Computed values

Formula & Space group & System & experiment & Theory & Remark & Volume [Å³ per atom] \\
\hline
CaF₆Li₂Mg & No. 146 & - & - & vdW-DF & - & 12.2 \\
AlCuSSe & No. 24 & under biaxial strain of +1% in the (010) plane & - & PBEsol & - & 19.9 \\
Zr3Au5 & P4/mmm & - & - & PET-OMat-S (machine-learned potential) & - & 19.4 \\
Hf3Pd4Si4 & Immm & - & - & r2SCAN & - & 15.9 \\
CuGdSTe & No. 166 & - & - & PET-OMat-S (machine-learned potential) & - & 24.2 \\
GaRu₂Sc₃ & No. 123 & under biaxial strain of -2% in the (001) plane & - & r2SCAN+D3(BJ)-ATM & - & 16.6 \\
CoPt₂W & No. 139 & AFM stacking of FM (101) layers & - & PBEsol & - & 13.8 \\
Mg2SnSiN4 & I-42m & -0.5% uniaxial strain along [001] & - & PET-OMat-S (machine-learned potential) & - & 12.4 \\
Li2Ta2SeTe3 & P3m1 & at 2 GPa & - & HSE06 & - & 20.4 \\
MgPd₂Si₂ & No. 63 & - & - & r2SCAN & - & 16.3 \\
F₆Ga₄Ni₃O₆ & No. 217 & - & - & PBE+U & - & 14.4 \\
germanium diselenide (GeSe₂) & No. 164 & - & - & vdW-DF3-opt1 & - & 22.5 \\
β-MoGe2 & I4/mmm & -1.5% uniaxial strain along [100] & unstrained MoGe2 (Pnma): volume = 15.65 Å³/atom (diffraction) & PET-OMat-S (machine-learned potential) & - & 15.3 \\
C₂₈H₃₂HgO₉ & No. 5 & - & - & rVV10 & - & 9.2 \\
platinum (Pt) & No. 166 & under biaxial strain of -1% in the (0001) plane & unstrained Pt (Fm-3m): volume = 15.09 Å³/atom (diffraction) & HSE06 & - & 15.1 \\
BaSrScRuO6 & F-43m & - & - & r2SCAN+rVV10 & not the ground state & 13.0 \\